When ScGa2AlO6 (R-3) is calculated with QSGW, the computed smallest direct gap is 7.338 eV.
When AgAlSe₂ (silver aluminium diselenide) (P4̄m2) ((001) biaxial strain, ε = -1.5%) is calculated with WC, the computed smallest direct gap is 0.718 eV. When unstrained AgAlSe2 (I-42d) is measured, the band gap is 2.55 eV.
We ran r2SCAN meta-GGA on Mg3Cd3S5Se (P3m1) and found that its computed smallest direct gap is 2.188 eV.
When Mg₂Cd₃ZnS₆ (C222) is calculated with DFT (PBEsol), the computed smallest direct gap is 1.814 eV.